Within EAM (force field), Ti₃Mo₂Cu in P4/mmm, No. 123 is found to have a Voigt–Reuss–Hill shear modulus of 67.28 GPa, a modulus of elasticity (Hill average) of 175.0 GPa, a C11 of 216.7 GPa, a C12 of 115.4 GPa, a C13 of 116.2 GPa and a C33 of 189.9 GPa. Within r2SCAN+D3(BJ)-ATM+SOC, ZrTa₃Si₄Te₄ in I4mm, No. 107 (-1.2% biaxial strain in the (001) plane) is found to have a density of states within about 0.4 eV of the Fermi energy of 0.347 states/eV per atom, a strain energy per atom of 4.359 meV atom⁻¹ and an average in-plane stress (tensile positive) of -2.793 GPa. Within r2SCAN+SOC, LaCu2Pt3 in Cmmm is found to have a ΔEf of -0.67 eV/atom. Within PET-OMat-S (machine-learned potential), MgSnO₃ in P2₁/m, No. 11 (-2.4% uniaxial strain along [010]) is found to have a mean atomic volume of 13.4 Å³ per atom. Within r2SCAN+D3(BJ), VF₅ in Cc, No. 9 (at 0.5 GPa) is found to have a wavenumber of the lowest-lying optical phonon at the Brillouin zone centre (negative if imaginary) of 21.80 cm⁻¹. Ir₅Pt₃ in P4/mmm, No. 123 was studied in HSE06, where its ΔEf equals 0.08 eV/atom. Ba₂GaNbO₆ in I4/mmm, No. 139 (on the lattice of Sr2GaNbO6) was studied in DD-RSH-CAM+SOC, where its calculated bandgap equals 6.23 eV. TlTeS in P1 (+0.75% biaxial strain in the (001) plane) was studied in rev-vdW-DF2, where its strain energy per atom equals 0.274 meV atom⁻¹ and its average in-plane stress (tensile positive) equals 0.154 GPa. Within r2SCAN, CaLaPd₂As₂ in P3̄m1, No. 164 is found to have a wavenumber of the lowest-lying optical phonon at the Brillouin zone centre (negative if imaginary) of 70.07 cm⁻¹. Na₃As in Pm3̄m, No. 221 was studied in PET-OMAD-S (machine-learned potential), where its bulk modulus K equals 11 GPa. In experiments on Na3As (β), the bulk modulus is 35.4 GPa. SrCaHf3O8 in Cm was studied in r2SCAN+D3(BJ)-ATM, where its conduction-band effective mass equals 1.10 mₑ. FeCoSn₂Si₂ in C2, No. 5 was studied in LDA, where its density of states within about 0.4 eV of the Fermi energy equals 0.701 states/eV per atom. Within PBEsol, NaNbTe₂ in P6̄m2, No. 187 is found to have a C33 of 85.99 GPa, a C44 of 12.35 GPa, a VRH Poisson's ratio of 0.299, a polycrystalline longitudinal elastic wave velocity vl of 3.612 km/s, a polycrystalline transverse sound velocity of 1.935 km/s and a ΘD (elastic) of 220.3 K. A15 Ta₃Au (+1% biaxial strain in the (001) plane, other dimensions held) was studied in HSE06 (remark: without LO-TO splitting), where its top zone-centre optical mode equals 247 cm⁻¹. Within PBEsol, MgYCu₂ in P6₃/mmc, No. 194 is found to have a mean atomic volume of 18.1 Å³ per atom. Within PBEsol, LiK₂AgO₂ in I4/mmm, No. 139 is found to have a mean atomic volume of 19.3 Å³ per atom. Within HSE06, AgCs₂GaF₆ in P3̄m1, No. 164 (on the lattice of AgTl2GaF6) is found to have a calculated bandgap of 5.36 eV. Within HSE12, LaScRh in P4/nmm, No. 129 is found to have a density of states within about 0.2 eV of the Fermi energy of 0.852 states/eV per atom. ZrTaMo₂ in Fm3̄m, No. 225 was studied in PBEsol, where its bulk modulus K equals 201 GPa. RbK₂TlBr₄ in P2/m, No. 10 was studied in HSE06, where its mean atomic volume equals 38.7 Å³ per atom. Within PBEsol, Ba₂SrAs₂O₈ in R3̄m, No. 166 is found to have a bulk modulus K of 81 GPa. Within PBEsol, BaTiN₂ in I4̄2d, No. 122 is found to have a bulk modulus K of 102 GPa. Within HSE06, ordered In₀.₅Al₀.₅S in C2, No. 5 is found to have a calculated bandgap of 1.90 eV. Within LDA, Co₃N in P6̄m2, No. 187 is found to have a density of states within about 0.2 eV of the Fermi energy of 0.899 states/eV per atom, an avg. Fermi velocity vF of 2.202 10⁵ m/s, a spin polarization around the Fermi energy of -44.10 % and a highest spin magnetic moment among all atomic sites of 1.784 μ_B. Within PET-OMAD-S+D3(BJ) (machine-learned potential), S in C222₁, No. 20 (-1.5% biaxial strain in the (001) plane) is found to have a mean atomic volume of 20.9 Å³ per atom. As measured, unstrained S (Fddd) has a volume of 25.76 Å³/atom (298 K, diffraction). IrPd in P4/mmm was studied in PBEsol, where its C13 equals 231.8 GPa, its C33 equals 391.3 GPa, its C44 equals 169.9 GPa, its polarization-averaged intraband plasma energy equals 7.764 eV, its in-plane Drude plasma frequency equals 7.809 eV and its ωp ∥ c equals 7.674 eV. VSnO4 in I41md was studied in MACE-MPA-0 (machine-learned potential), where its mean atomic volume equals 11.4 Å³ per atom. Pd₅SiP in P4/mmm, No. 123 was studied in PBEsol+DMFT, where its maximum dynamically screened moment of a d shell in the paramagnetic state equals 0.017 μ_B, its max. d-shell μ_inst equals 0.760 μ_B and its quasi-particle mass in units of the bare band mass equals 1.033. Within r2SCAN, LaRh2Si2C in I4/mmm is found to have a density of states within about 0.2 eV of the Fermi energy of 0.429 states/eV per atom. Within B1WC, LiHfPtTl in F-43m is found to have a calculated bandgap of 1.59 eV. Within HSE06+D3, N in P1̄, No. 2 (at 2 GPa) is found to have a calculated bandgap of 8.69 eV. When N2 (Pa-3) is measured, the optical gap is 8.5 eV (film, 6 K, VUV absorption). Lu₂AsTe in R3m, No. 160 was studied in HSE06 (remark: doubtful: it includes the strain energy of another functional's geometry), where its ΔEf equals -1.54 eV/atom.